Simulation summary

Within MACE-MPA-0 (machine-learned potential), ReMoO6 (P4/mnc) (remark: doubtful: the cells may differ in a second way, such as a distortion that only some of them made, so their differences needn't come from the stated change) is found to have a total energy with respect to the P4212-ordered phase of -5.657 meV per atom.
Within DFT-PBE, BaFe₂P₂I₂ (Immm) (ferromagnetic) is found to have a N(E) within ~0.4 eV of EF of 0.523 states/eV per atom, a spin polarisation in the vicinity of the Fermi level of -12.95 % and a largest atomic spin magnetic moment of 1.220 μ_B.
Within HSE06@PBE, Ga₂AlN₃ (P6₃mc) ((10-10) biaxial strain, ε∥ = -3%, ε⊥ = 0) is found to have a computed energy band gap of 4.29 eV. In the lab, Ga2AlN3 (alloy, P63mc) shows a band gap of 4.09 eV (film, photoluminescence peak).
Within GW (G0W0@PBEsol), cubic perovskite KNbO₃ (biaxially strained by +0.75% in the (001) plane) is found to have a computed smallest direct gap of 3.246 eV.
Within HSE06@PBE, CdAl₂S₄ (I-4) is found to have a computed energy band gap of 4.15 eV. Measurements on it find a band gap of 3.82 eV (single crystal, 295 K, transmittance and reflectance).
Within DFT-PBEsol, Ti₂NbCP₂ (P3m1) is found to have a ρ of 5.365 g/cm³, a ⟨dNN⟩ of 2.323 Å, a lattice constant a of 3.288 Å, a lattice parameter c of 8.679 Å and a ⟨d⟩ from the P site to its 6 NNs of 2.486 Å.
Within DFT-PBEsol, LaScSi (I4/mmm) is found to have a ρ of 4.824 g/cm³, a ⟨dNN⟩ of 2.957 Å, a lattice constant a of 4.280 Å, a lattice parameter c of 15.93 Å and a ⟨d⟩ from the Si site to its 9 NNs of 3.038 Å. In the lab, it shows c = 16.051 Å (300 K, neutron powder diffraction).
AgCrHfS₄ (P2/m) (+0.8% axial strain in the [100] direction) was studied in HSE03, where its magnetization M equals 0.43 μB/atom.
Within HSE06@PBE, Li₈PbO₆ (R-3) is found to have a computed smallest direct gap of 3.890 eV.
PtPdSe₂S₂ (P2₁) (+1.5% axial strain in the [100] direction) was studied in DFT-HSE06, where its computed smallest direct gap equals 1.578 eV.
TiNb3Al2C2 (P-3m1) (-2% biaxial strain in the (0001) plane) was studied in PET-OMAD-S (machine-learned potential), where its V/N equals 13.7 Å³/atom.
Ba₂HgFeS₄ (P4/mmm) (biaxially strained by -1% in the (110) plane) was studied in SevenNet-l3i5 (machine-learned potential), where its energy difference ΔE with respect to the unstrained lattice equals 1.515 meV per atom and its avg. in-plane stress (+ = tension) equals -0.834 GPa.